DFT results

Crystal; Space group; Case; Theory; Result; measured
triclinic (OF₂)(PF₅); No. 1; -; r2SCANh; "calculated smallest direct gap 5.78 eV; calculated density 2.18 g cm⁻³; energy relative to competing phases 37 meV atom⁻¹"; -
orthorhombic Ni₂Nb₃SbO₁₂; No. 35; -; r2SCAN+U; "highest magnetic moment on any atom 1.71 μB; μ0M 0.00 T; E(lowest non-FM order) − E(FM) -4 meV per magnetic atom"; -
tetragonal ordered Sn₀.₅Si₀.₅O₂; No. 141; -; DD-r2SCANH with spin-orbit coupling; minimum direct energy gap less the fundamental gap with the dielectric-dependent hybrid DD-r²SCANH 0.00 eV; -
hexagonal Ti₆O₉(BO₃)N; No. 174; -; DFT (r2SCAN); compression modulus 131 GPa; -
orthorhombic VSi(PO₄)₂; No. 56; -; r2SCAN+U; compression modulus 27 GPa; -
In2Al2SnTe4; C2; temperature: 600, bands: hse06, carriers: electrons, doping: 19; strained cells' stresses (r2SCAN+rVV10); longitudinal modulus M passed to AMSET 54 GPa; -
orthorhombic Y₃Ru₃Ga; No. 63; -; DFT (r2SCAN); formation energy per atom -0.45 eV/atom; -
monoclinic KCa₃GaAl₂Ge₃O₁₄; No. 8; -; the Bethe-Salpeter equation (on r2SCAN's bands); "lowest singlet exciton binding energy from the Bethe–Salpeter equation 0.746 eV; ΔEST 253.6 meV; f_osc (first bright exciton, optimal polarization) 1.4 per nm³; total oscillator strength of the lowest bright exciton 0.48 per nm³; splitting between the lowest singlet and the first non-dark singlet 0.000 meV; energy offset ΔE of the lowest optically bright exciton from the lowest singlet state 0.000 meV"; -
Li2Ca8O9; P-3m1; -; DFT (r2SCAN); formation energy per atom -3.02 eV/atom; -
rhombohedral MgBeNH; No. 166; -; rev-vdW-DF2; calculated density 2.29 g cm⁻³; -
AgUS3; Pnma; -; DFT (r2SCAN); calculated VBM–CBM gap 0.91 eV; -
Y2AsSe; P4/mmm; -; r2SCAN+rVV10; "shear modulus μ 56 GPa; Young's modulus (Y) 139 GPa"; -
monoclinic silicon(IV) oxide (SiO₂); No. 6; -; DFT (r2SCAN); "calculated density 2.20 g cm⁻³; energy relative to competing phases 8 meV atom⁻¹; cohesion energy 6.46 eV/atom"; "SiO2 (hexagonal): density 2650 kg/m³, or 2.65 g/cm³ (298 K); SiO2 (quartz, P3121): cohesive energy 446 kcal/mol (298 K)"
cubic Zr₄Pd₂O; No. 227; -; DFT (PBEsol); formation energy per atom -1.23 eV/atom; -
rhombohedral diindium trisulfide (In₂S₃); No. 167; -; DFT (r2SCAN); r2SCAN high-frequency relative permittivity 7.80; In2S3 (β, I41/amd): electronic permittivity 6.5 (300 K, n-type)
monoclinic Sc₃AsSe; No. 11; -; DFT (r2SCAN); mean atomic volume 21.8 A^3/atom; -
CuAsTeSe; Pnma; temperature: 600, bands: hse06, carriers: holes, doping: 19; r2SCAN's bands fitted to HSE06's (with spin-orbit coupling); Eg of the adopted band structure in HSE06 with spin-orbit interaction 0.68 eV; -
trigonal BaCa₂P₂; No. 164; -; Boltzmann equation in r2SCAN+rVV10; "Wigner coherence term as a fraction of the total lattice thermal conductivity at 300 K (r2SCAN, Boltzmann transport) 2.29 %; r2SCAN Boltzmann-transport lattice thermal conductivity anisotropy (highest/lowest direction) at 300 K 1.28; lattice thermal conductivity along the least conductive direction at 300 K (BTE, r2SCAN) 3.55 W/(m K); mean ratio of phonon line width to phonon frequency at 300 K (DFT-BTE, r2SCAN) 1.55 %; orientation-averaged phonon thermal conductivity at 300 K from r²SCAN Boltzmann transport calculations 4.21 W/(m K); mean phonon thermal conductivity κph at 300 K and 50 nm grain size calculated using r2SCAN with van der Waals corrections 2.3 W/(m K)"; -
LiGaGe2P4; I-42m; -; hybrid DFT (HSE06); calculated smallest direct gap 1.32 eV; -
hexagonal dihafnium sulfide (Hf₂S); No. 194; -; DFT (r2SCAN); "calculated density 11.11 g cm⁻³; energy relative to competing phases -44 meV atom⁻¹; cohesion energy 6.40 eV/atom; electronic DOS g(EF) 0.37 per eV per atom"; density 11 g/cm³ (x-ray)
Rb4SnO4; P-421c; -; DFT (r2SCAN); mean atomic volume 22.1 A^3/atom; Rb4SnO4 (P-1): volume 22.45 Å³/atom (293 K, diffraction)
triclinic Mg₂AsI₆Br (102) surface; No. 2; -; DFT (r2SCAN); surface formation energy 0.08 J/m^2; -
LuCdF5; P21/c; -; PBE0; formation energy per atom -3.39 eV/atom; -
tetragonal RaTe₃; No. 113; -; r2SCAN+rVV10; mean atomic volume 37.0 A^3/atom; -